Computed values

sodium gallate (NaGaO2) [R-3m] by r²SCAN-L → V/N 12 Å³ per atom; vs experiment: NaGaO2 (Pna21): volume 13.12 Å³/atom (diffraction)
Ir2 Mo1 Ti3 [Cmmm], +1% (001) biaxial strain by DFT-PBEsol → V/N 15 Å³ per atom
cubic perovskite BaSiO3 [Pm-3m] by MS-PBEl → V/N 11 Å³ per atom
cubic perovskite calcium titanate by optB88-vdW → V/N 12 Å³ per atom; vs experiment: CaTiO3 (Pnma): volume 11.17 Å³/atom (298 K, diffraction)
PbSn [Pmma] by MS0 → V/N 38 Å³ per atom
As1 Be1 H1 Mg1 [P3m1] by MACE-MPA-0 (machine-learned potential) → V/N 13 Å³ per atom
Ag5 Br1 I4 [I4/mmm], +2% (110) biaxial strain by r²SCAN+D4 → V/N 28 Å³ per atom
Al4 N2 P1 Sb1 [Pm], +1.5% uniaxial deformation along [001] by SevenNet-0 (machine-learned potential) → V/N 17 Å³ per atom